Calculated properties

MnB4 (P21/c), no spin; r2SCAN; volume 7.2 Å3/atom; vs expt.: MnB4 (C2/m): volume = 7.33 Å³/atom (diffraction)
orthorhombic AgErSe<sub>2</sub> (P2<sub>1</sub>2<sub>1</sub>2<sub>1</sub>); r2SCAN; volume 24.3 Å3/atom; vs expt.: volume = 24.79 Å³/atom (diffraction)
rhombohedral Sc<sub>3</sub>AlO<sub>6</sub> (R-3); PBE; E<sub>f</sub> -3.41 eV atom⁻¹
B2 rubidium iodide; r2SCAN+rVV10; calculated density 4.23 g/cc; energy relative to competing phases -281 meV atom⁻¹; cohesive energy E<sub>c</sub> 2.85 eV atom⁻¹; vs expt.: RbI (Fm-3m): cohesive energy = 125 kcal/mol (six-coordinate structure); RbI (NaCl type, Fm-3m): density = 3.55 g/cm³
Zr3NiSi3 (C2/m); r2SCAN; calculated density 6.00 g/cc; energy relative to competing phases -4 meV atom⁻¹; cohesive energy E<sub>c</sub> 6.07 eV atom⁻¹; D(E<sub>F</sub>) 0.44 per eV per atom
monoclinic FeMoCl<sub>6</sub> (Cc); r2SCAN+U+rVV10; computed band gap E<sub>g</sub> 1.68 eV
trigonal CoSn<sub>3</sub>Se<sub>8</sub> (P-3m1); r2SCAN+rVV10; calculated density 6.21 g/cc; energy relative to competing phases 50 meV atom⁻¹; cohesive energy E<sub>c</sub> 3.46 eV atom⁻¹; D(E<sub>F</sub>) 0.14 per eV per atom
Hf8Pd11 (P4/mmm); r2SCAN; calculated density 12.56 g/cc; energy relative to competing phases 78 meV atom⁻¹; cohesive energy E<sub>c</sub> 5.73 eV atom⁻¹; D(E<sub>F</sub>) 0.50 per eV per atom